Formula	Space group	System	experiment	Functional	Remark	Result
CdZn5O6	P31m, no. 157	-	-	LDA	doubtful: it includes the strain energy of another functional's geometry	E_f -1.64 eV/atom
InAl3P2SbAs	Amm2, no. 38	at 4.5 GPa	-	PET-MAD-S 1.6 (machine-learned potential)	without LO-TO splitting	highest phonon wavenumber at q = 0 (without LO–TO splitting) 426 1/cm
SnGeS3	R-3, no. 148	-	-	rVV10	-	elastic stiffness constant C33 27.90 GPa; elastic stiffness constant C44 19.93 GPa; isotropic Poisson ratio (VRH) 0.312
Zr2Co	I4/mmm, no. 139	-	Zr2Co (I4/mcm): volume 18.62 Å³/atom (diffraction)	LAK	-	cell volume per atom 20.0 Å^3/atom
rhombohedral BFO	R3c, no. 161	-1.5% uniaxial strain along [0001], other dimensions held	unstrained BiFeO3 (rhombohedrally distorted perovskite, R3c): ordered moment 4.11 μB (single crystal, for Fe)	DD-PBE0	-	calculated minimum direct band gap 1.986 eV; largest local magnetic moment (spin contribution) 3.876 μ_B
LaSe2	Immm	+2.25% biaxial strain in the (010) plane, other dimensions held	-	optB88-vdW	-	calculated minimum direct band gap 1.128 eV
Rb2MgSiTe4	I-42m, no. 121	-	-	BLYP	-	K_0 13 GPa
ZrCu2Zn	Fm-3m, no. 225	-	-	r2SCAN	without LO-TO splitting	highest phonon wavenumber at q = 0 (without LO–TO splitting) 224 1/cm
Ti2TaW2N5	P3m1, no. 156	-	-	PBEsol	without LO-TO splitting	highest phonon wavenumber at q = 0 (without LO–TO splitting) 636 1/cm
palmierite-type Ba3Nb2O8	-	-	volume 17.29 Å³/atom (diffraction)	vdW-DF2	-	cell volume per atom 18.6 Å^3/atom
Zn4TeS3	P63mc, no. 186	-	-	GW (G0W0 from PBE)	-	calculated VBM–CBM gap 2.66 eV
WPdNi4	F-43m, no. 216	-	-	mBEEF	-	DOS within ~0.2 eV of E_F 0.787 states/eV per atom
Ag2Ni3As	R-3m	-	-	r2SCAN	-	volumetric mass density 9.587 g/cm^3; average distance from each atom to its closest neighbor 2.471 Å; unit-cell edge length a 5.035 Å; unit-cell edge length c 11.05 Å; avg. NN distance at the Ag site (16 neighbors) 2.883 Å
SnSb2Te4	R-3m, no. 166	+2.4% biaxial strain in the (0001) plane	unstrained SnSb2Te4 (rhombohedral septuple-layer, R-3m): highest zone-centre phonon 162.4 cm⁻¹ (single crystal, 300 K, Raman)	r2SCAN+rVV10	without LO-TO splitting	highest phonon wavenumber at q = 0 (without LO–TO splitting) 159 1/cm
orthorhombic copper germanium selenide	-	-1% biaxial strain in the (010) plane	unstrained Cu2GeSe3 (Cc): volume 21.48 Å³/atom (293 K, diffraction)	PBEsol	-	cell volume per atom 20.9 Å^3/atom
Au4CuSi	P4/mmm	-	-	PET-OMat-S (machine-learned potential)	without LO-TO splitting	highest phonon wavenumber at q = 0 (without LO–TO splitting) 230 1/cm
LaSi2NbO8	I-4m2, no. 119	-	-	PBEsol	-	elastic stiffness constant C33 434.2 GPa; elastic stiffness constant C44 54.87 GPa; isotropic Poisson ratio (VRH) 0.337; v_L (polycrystal) 7.517 km s⁻¹; transverse elastic wave velocity in the polycrystal 3.724 km s⁻¹; elastic Debye temperature θ_D 546.8 K
Ag2HgSiS4	I-42m, no. 121	-	-	r2SCAN	-	cell volume per atom 22.4 Å^3/atom
zeta′-Au5Sn	-	at 15 GPa	Au5Sn (R32) at ambient pressure: volume 17.88 Å³/atom (diffraction)	rev-vdW-DF2	-	cell volume per atom 16.9 Å^3/atom
MgFeF6	R-3	-	-	r2SCAN	doubtful: two programs disagree under PBEsol	cell volume per atom 12.1 Å^3/atom
Cd2Fe3Si	R-3m, no. 166	+2.4% biaxial strain in the (0001) plane, other dimensions held	-	mBEEF	doubtful	E(ε) − E(0) 10.92 meV atom⁻¹
Te4O9	R-3, no. 148	-	-	OFR2	doubtful: it includes the strain energy of another functional's geometry	E_f -0.98 eV/atom
AgAl2Te3I	Cm	-	-	r2SCAN+D4	doubtful	electron effective mass 0.40 m_0
Y3Pt2Zn	P4/mmm, no. 123	-	-	MACE-MPA-0 (machine-learned potential)	-	cell volume per atom 21.8 Å^3/atom